DFT results

[SevenNet-l3i5 (machine-learned potential)] CdGePAs (R3m): G_VRH = 16.61 GPa, aggregate Young's modulus Y (VRH) = 44.46 GPa, stiffness matrix element C11 = 69.70 GPa, stiffness matrix element C12 = 40.28 GPa, stiffness matrix element C13 = 27.06 GPa, stiffness matrix element C33 = 84.33 GPa
[SevenNet-l3i5 (machine-learned potential)] NaLiAl2O4 (C2/m): G_VRH = 86.87 GPa, aggregate Young's modulus Y (VRH) = 215.0 GPa, Poisson's ratio (Voigt–Reuss–Hill average) = 0.237, polycrystalline P-wave velocity = 8.652 km s⁻¹, shear sound speed (polycrystalline) = 5.078 km s⁻¹, Debye temperature from elastic wave velocities = 802.4 K
[PET-OMAD-S (machine-learned potential)] BaPd2PAs (P4/mmm): G_VRH = 28.73 GPa, aggregate Young's modulus Y (VRH) = 73.94 GPa, stiffness matrix element C11 = 133.4 GPa, stiffness matrix element C12 = 28.96 GPa, stiffness matrix element C13 = 40.67 GPa, stiffness matrix element C33 = 61.55 GPa
[PBE+D3(BJ)] elemental selenium (C2): G_VRH = 19.03 GPa, aggregate Young's modulus Y (VRH) = 46.43 GPa, Poisson's ratio (Voigt–Reuss–Hill average) = 0.220, polycrystalline P-wave velocity = 3.143 km s⁻¹, shear sound speed (polycrystalline) = 1.883 km s⁻¹, Debye temperature from elastic wave velocities = 213.8 K [observed: Se (P3121): shear modulus = 9 GPa, Debye temperature = 152.5 K (compiled low-temperature limit); Se (amorphous): Young's modulus = 10 GPa, Poisson's ratio = 0.322 (293 K), longitudinal speed of sound = 1.84 km/s (290 K), transverse speed of sound = 0.96 km/s (290 K)]